r2SCAN+U run on F4NiSn (space group P-1, triclinic) finished: atomic volume = 13 Å^3/atom
r²SCAN run on strontium gallate (space group Pnma, orthorhombic) finished: atomic volume = 11 Å^3/atom [experiment: SrGa2O4 (P21/c): volume 14.42 Å³/atom (diffraction)]
B3LYP run on ordered CdTe0.25Se0.75 (space group P-43m, cubic) finished: atomic volume = 32 Å^3/atom
r2SCAN+rVV10 run on Sc4MgIn3 (space group I4/mmm), no spin finished: atomic volume = 22 Å^3/atom